{"compound": "trirutile-type Bi₂MgO₆", "system": "uniaxially strained by +2% along [001]", "method": "r2SCAN meta-GGA", "lattice constant a [Å]": 4.811, "lattice constant c [Å]": 9.957, "density [g/cm³]": 7.758, "mean distance to the nearest neighbour [Å]": 2.086, "shortest distance from Mg to its first shell of neighbours [Å]": 2.065, "longest distance from Mg to its first shell of neighbours [Å]": 2.109, "observed": "unstrained Bi2MgO6 (trirutile, P42/mnm): a = 4.826, c = 9.719 Å (X-ray diffraction)"}
{"compound": "FeCo4Al3", "space_group": "P4/mmm", "method": "DFT (PBEsol)", "lowest optical phonon at the zone centre (negative if imaginary) [cm⁻¹]": 125.8}
{"compound": "B1 InAs", "system": "-1% equibiaxial strain in (001)", "method": "r2SCAN meta-GGA", "density of states within about 0.2 eV of the Fermi level [states/eV per atom]": 0.530, "mean Fermi velocity [10⁵ m/s]": 8.004, "energy relative to the unstrained cell [meV/atom]": 2.576, "mean in-plane stress, positive in tension [GPa]": -1.892}
{"compound": "Au₂CuAl intermetallic", "space_group": "P4/mmm", "method": "r2SCAN meta-GGA", "energy of formation [eV/atom]": -0.25}
{"compound": "Ti₄PtCu intermetallic", "space_group": "P4/mmm", "method": "PET-OMat-S (machine-learned potential)", "energy of formation [eV/atom]": -0.40}
{"compound": "Zn₅HgS₄Te₂", "space_group": "R3", "system": "sheared by +1.5% between the [112̄0] and [0001] axes", "method": "MS0", "calculated band gap [eV]": 0.90}
{"compound": "CoLuPO", "space_group": "P4/nmm", "system": "+0.75% equibiaxial strain in (001)", "method": "r2SCAN meta-GGA", "net moment [μB/atom]": 0.13}
{"compound": "lutetium manganese germanide (LuMn₂Ge₂)", "space_group": "Fmmm", "method": "PBEsol+DMFT", "largest lasting moment of a d shell in the paramagnet [μB]": 2.116, "largest instantaneous moment of a d shell [μB]": 2.715}
{"compound": "tantalum ruthenium silicide (TaRuSi)", "space_group": "Cmcm", "method": "BLYP", "density of states within about 0.2 eV of the Fermi level [states/eV per atom]": 0.611}
{"compound": "CoNiTe2O2", "space_group": "P4mm", "method": "DFT (PBEsol)", "energy of formation [eV/atom]": -0.36}
{"compound": "LaYCuZn", "space_group": "P4mm", "method": "DFT (PBEsol)", "energy of formation [eV/atom]": -0.23}
{"compound": "SrThCl6", "space_group": "R-3", "method": "HSE06 hybrid DFT", "calculated band gap [eV]": 6.57}
{"compound": "CsCl-type FeSi", "system": "external pressure of 3 GPa", "method": "r2SCAN meta-GGA", "remark": "without LO-TO splitting", "top optical phonon [cm-1]": 350, "observed": "FeSi (cubic B20, P213) at ambient pressure: highest zone-centre phonon = 436 cm⁻¹ (Raman scattering)"}
{"compound": "ordered Hg₀.₆Zn₀.₄Se", "space_group": "R3m", "method": "Stillinger-Weber (force field)", "remark": "without LO-TO splitting", "top optical phonon [cm-1]": 319}
{"compound": "half-Heusler BiRhZr", "method": "r2SCAN meta-GGA", "remark": "doubtful", "static permittivity": 24.2}
{"compound": "MnSnS4", "space_group": "P2/m", "system": "+3% shear strain between [010] and [001]", "method": "r²SCAN+rVV10", "net moment [μB/atom]": 0.50}
{"compound": "cadmium mercury zinc sulfide (CdHgZn₂S₄)", "space_group": "Cm", "method": "AM05", "remark": "doubtful: it includes the strain energy of another functional's geometry", "energy of formation [eV/atom]": -0.53}
{"compound": "NbTi2MoB4", "space_group": "Amm2", "method": "r²SCAN+D3(BJ)", "calculated band gap [eV]": 0.00}
{"compound": "Tl₂Al₂SSe₃", "space_group": "P3m1", "system": "-1% equibiaxial strain in (0001)", "method": "WC", "volume [Å³/atom]": 22.1}
{"compound": "AgAl3Sb2Te2", "space_group": "P-4m2", "method": "DFT (PBEsol)", "bulk modulus [GPa]": 52}
{"compound": "titanium zinc cobalt nitride (Ti₄ZnCoN₂)", "space_group": "Amm2", "method": "HISS", "density of states within about 0.2 eV of the Fermi level [states/eV per atom]": 0.395}
{"compound": "Ti₃Al intermetallic", "space_group": "Pmmn", "method": "mBEEF", "calculated band gap [eV]": 0.00, "observed": "Ti3Al (P63/mmc): band gap = 0 eV (metallic, no gap)"}
{"compound": "Ta₄NiCo intermetallic", "space_group": "I422", "system": "uniaxially strained by +1% along [001]", "method": "SevenNet-l3i5 (machine-learned potential)", "volume [Å³/atom]": 15.7}
{"compound": "rubidium technetium fluoride (RbTcF₆)", "space_group": "Fm3̄m", "system": "+2% equibiaxial strain in (110)", "method": "r2SCAN meta-GGA", "density [g/cm³]": 2.369, "mean distance to the nearest neighbour [Å]": 1.991, "shortest distance from Rb to its first shell of neighbours [Å]": 2.800, "longest distance from Rb to its first shell of neighbours [Å]": 2.896, "strain normal to the (110) plane [%]": -2.118}